Calculated properties

* trigonal VW2Se6 (space group P-31m, no. 162): rVV10 (remark: doubtful) DOS within ~0.2 eV of EF 0.401 states/eV per atom
* rhombohedral Rb4BeAsP (space group R3m, no. 160): WC atomic volume 36.3 Å³/atom
* hexagonal Zr6GaP2 (space group P-62m, no. 189): GGA-PBEsol DOS within ~0.2 eV of EF 0.403 states/eV per atom
* monoclinic Al4BAs3Sb2 (space group Cm, no. 8): MACE-MPA-0 (machine-learned potential) Hill shear modulus 31.25 GPa, Young's modulus E in the Hill approximation 81.91 GPa, νH 0.311, empirical-model Hv 4.718 GPa, polycrystalline longitudinal elastic wave velocity vl 5.231 km/s, polycrystalline shear wave velocity 2.741 km/s
* rhombohedral MgY2SiO6 (space group R-3, no. 148): DFT-LDA (remark: doubtful: it includes the strain energy of another functional's geometry) E_form -3.55 eV atom⁻¹
* Sr2CoZnO2Te2 (space group P3m1): DFT-LDA DOS within ~0.2 eV of EF 0.377 states/eV per atom, electron spin polarization in an energy window around EF -62.91 %, highest spin moment of any atom 1.982 Bohr magnetons
* trigonal Mg2Pb2SSe3 (space group P3m1, no. 156): HSE06 hybrid DFT calculated band-gap energy 1.98 eV
* orthorhombic Cs4Ag2AsBi (space group Amm2, no. 38): mBJ CBM effective mass 0.36 m_0
* La3LuIn4 (space group P4/mmm): PET-OMat-S (machine-learned potential) bulk modulus B 49 GPa
* trigonal Bi2S3 (space group P31c, no. 159), (0001)-plane biaxial strain: +1.6%: GGA-PBEsol orientationally averaged effective hole mass (harmonic average) 0.522 m_0, strain energy per atom 2.271 meV/atom, mean biaxial stress (tension positive) 0.959 GPa
* monoclinic Pt4ZrSTe9 (space group Cm, no. 8), same cell size and shape as Hf4ZrSTe9: DFT-LDA DOS within ~0.4 eV of EF 0.285 states/eV per atom
* tetragonal CaPdGa2Ge (space group I4mm, no. 107): HSE06 hybrid DFT E_form -0.68 eV atom⁻¹
* tetragonal Sn2CoN2 (space group I4/mmm, no. 139): HSE06 hybrid DFT (remark: doubtful) total magnetic moment per atom 0.49 μ_B/atom
* Sc4IrNi2Zn (space group R-3m): r2SCAN meta-GGA atomic volume 16.7 Å³/atom
* hexagonal N (space group P63/mmc, no. 194), at 1 GPa: DD-PBE0 onset energy of strong light absorption (abs. coeff. 10/μm) 14.25 eV, reflectance (589 nm) 1.907 %, refractive index at 589 nm 1.321, imaginary part of the refractive index at 589 nm 0.000, refractive index at 193 nm 1.351, imaginary part of the refractive index at 193 nm 0.000; vs experiment: N2 (solid) at ambient pressure: refractive index = 1.22 (at 488 nm, 60 K)
* SrO2 (space group I4/mmm), +2% uniaxial strain along [100], other dimensions held: r2SCANh calculated min. direct gap 4.222 eV
* rhombohedral LaTiP2 (space group R-3m, no. 166): PET-MAD-S 1.6 (machine-learned potential) (remark: without LO-TO splitting) top zone-centre optical mode 322 1/cm
* monoclinic In3Al2P2N2As (space group Pm, no. 6), uniaxially strained by +1% along [001]: PET-OMat-S (machine-learned potential) strain energy per atom 0.843 meV/atom, uniaxial stress σ (positive in tension) 1.320 GPa
* tetragonal LaVO4: GGA-PBEsol atomic volume 15.0 Å³/atom; vs experiment: LaVO4 (P21/c): volume = 13.91 Å³/atom (diffraction)
* cubic Ba2RuCdO6 (space group Fm-3m, no. 225), same cell size and shape as Ba2RuZnO6: GGA-PBEsol DOS within ~0.2 eV of EF 0.511 states/eV per atom, electron spin polarization in an energy window around EF 90.86 %, highest spin moment of any atom 1.023 Bohr magnetons
* monoclinic C4H16Cl4FeN2 (space group P21/c, no. 14), at 1.5 GPa: DFT-LDA total magnetic moment per atom 0.15 μ_B/atom
* tetragonal CuAl2AsSe2 (space group I-4m2, no. 119), same cell size and shape as CuAl2PSe2: r2SCAN meta-GGA orientationally averaged effective hole mass (harmonic average) 0.454 m_0
* tetragonal Ti6CoAg (space group I4/mmm, no. 139): GGA-PBEsol (remark: without LO-TO splitting) top zone-centre optical mode 297 1/cm
* Sc2PtCu2 (space group I4/mmm), -0.8% uniaxial strain along [110]: r2SCAN meta-GGA mean transverse strain ε_trans 0.215 %
* rhombohedral RbEuSe2 (space group R-3m, no. 166): SevenNet-0 (machine-learned potential) bulk modulus B 28 GPa
* triclinic C10H10FeN4O10 (space group P-1, no. 2), at 1.5 GPa: LDA+U total magnetic moment per atom 0.11 μ_B/atom
* Y2ZnIn (space group Imm2): r2SCAN meta-GGA theoretical density 5.998 g cm⁻³, average nearest-neighbor distance 2.953 angstrom, unit-cell parameter a 3.704 angstrom, lattice parameter b 4.979 angstrom, cell parameter along the c axis 10.75 angstrom, min. NN distance for In 2.768 angstrom
* tetragonal Co9ZnGa2 (space group P4/mmm, no. 123), (001)-plane biaxial strain: -3%: PBEsol+DMFT calculated band-gap energy 0.00 eV
* orthorhombic CaZnO2 (space group Pmmn, no. 59), (001)-plane biaxial strain: -1.2%: vdW-DF2 CBM effective mass 0.34 m_0
* Cs2GeCl5Br (space group I4mm): HSE06 hybrid DFT CBM effective mass 0.65 m_0
* ZrAu3S4 (space group P-43m): OFR2 calculated band-gap energy 0.00 eV
* BaSrTa2O6 (space group P4/mmm): GGA-PBEsol atomic volume 13.3 Å³/atom